Simulation summary

lutetium digermanate (C2/m); r2SCAN meta-GGA (remark: without LO-TO splitting); highest-frequency Γ mode without LO–TO splitting 986 cm⁻¹
PbNa$_2$GeSe$_4$ (Cm); r2SCAN meta-GGA (remark: without LO-TO splitting); highest-frequency Γ mode without LO–TO splitting 272 cm⁻¹
PbO2 (Pnnm); DFT-LDA (remark: without LO-TO splitting); highest-frequency Γ mode without LO–TO splitting 639 cm⁻¹ [measured: PbO2 (P42/mnm): highest zone-centre phonon 653 cm⁻¹ (Raman)]
ThOHI (R-3m); rVV10 (remark: without LO-TO splitting); highest-frequency Γ mode without LO–TO splitting 1192 cm⁻¹